| formula | symmetry | system | functional | average volume per atom [Å³ per atom] | measured |
|---|---|---|---|---|---|
| MgAu6Zn | P4/mmm | - | PET-OMAD-S (machine-learned potential) | 16.5 | - |
| TaV | Cmmm | - | MACE-MPA-0 (machine-learned potential) | 16.0 | - |
| HfGeO4 (hafnium germanate) | P-4m2 | - | r2SCAN meta-GGA | 10.4 | HfGeO4 (I41/a): volume 10.34 Å³/atom (diffraction) |
| 2H-silicon carbide | P6_3mc | - | optB86b-vdW | 10.5 | volume 10.34 Å³/atom (diffraction) |
| Al4Te2SeS | P3m1 | -2% uniaxial strain along [1-100] | PBE+D3(BJ) | 26.2 | - |
| stannite CZTS | - | - | DFT (PBE) | 20.5 | Cu2ZnSnS4 (I-4): volume 20.02 Å³/atom (293 K, diffraction) |
| MgSiN2 (magnesium silicon nitride) | R3m | under biaxial strain of -1.5% in the (0001) plane | SevenNet-0 (machine-learned potential) | 10.9 | - |
| GaInSb2 | C2/m | - | DFT (PBE) | 26.1 | - |
| InB2N2Sb | Cm | - | rVV10 | 20.9 | - |
| ZnCdNF | P3m1 | at 5 GPa | DFT (PBEsol) | 13.9 | - |
| In2Ga3AlP6 | Cm | under biaxial strain of +0.8% in the (100) plane | PET-MAD-S 1.6 (machine-learned potential) | 22.3 | - |
| Ta2GeTe | Imm2 | - | DFT (PBE) | 19.8 | - |
| rock-salt strontium oxide | - | - | DFT (PBE) | 17.5 | volume 14.99 Å³/atom (diffraction) |
| GaBNAs | P-6m2 | at 1 GPa | r2SCAN+D3(BJ) | 16.7 | - |
| LiNbO3-type lithium tantalate | - | +1.5% strain applied along the [11-20] axis | DFT (PBE) | 10.9 | unstrained LiTaO3 (R3c): volume 10.57 Å³/atom (293 K, diffraction) |
| PbCaRu2O6 | I-42m | -1% strain applied along the [100] axis | DFT (PBE) | 12.1 | - |
| Sr2ZrSnO6 | P4/m | - | DFT (PBE) | 14.0 | - |
| AlGa2N3 | Cc | - | DFT (PBEsol) | 11.1 | - |
| Hf2TaTiO8 | Pmm2 | - | DFT (PBEsol) | 10.5 | - |
| HfZr2TiO8 | P-4m2 | at 4 GPa | DFT (PBEsol) | 10.5 | - |
| MgCd2O3 | P-3m1 | under biaxial strain of -2% in the (0001) plane | MACE-MPA-0 (machine-learned potential) | 12.0 | - |
| Zr2Ti2VN5 | R3m | - | DFT (PBEsol) | 10.1 | - |
| Cu3Au-type AuAg3 | - | - | revPBE | 18.2 | - |
| BaCu2S2 | I4/mmm | -2% strain applied along the [100] axis | PET-MAD-S 1.6 (machine-learned potential) | 18.8 | unstrained BaCu2S2 (Pnma): volume 19.51 Å³/atom (diffraction) |
| In4GaSb5 | I-4m2 | - | PET-OMAD-S (machine-learned potential) | 33.4 | - |
| MgHgZnS3 | P3m1 | - | SevenNet-l3i5 (machine-learned potential) | 18.8 | - |
| YGaAl2O6 | R32 | R32 order with 0% unlike pairs | DFT (PBE) | 10.5 | - |
| rock-salt indium monoselenide | Fm-3m | - | DFT-LDA | 24.2 | - |
| Ga5AlP6 | Cm | under biaxial strain of +3% in the (001) plane | MACE-MPA-0 (machine-learned potential) | 21.7 | - |
| CuGaI4 | P2/m | - | MACE-MPA-0+D3(BJ) (machine-learned potential) | 30.3 | CuGaI4 (I-4): volume 35.91 Å³/atom (diffraction) |
| murashkoite (iron monophosphide) | - | under biaxial strain of +4.5% in the (001) plane | PET-OMat-S (machine-learned potential) | 12.0 | unstrained FeP (Pnma): volume 11.80 Å³/atom (diffraction) |
| V5SiBi2 | I4/mcm | - | DFT (PBE) | 16.3 | - |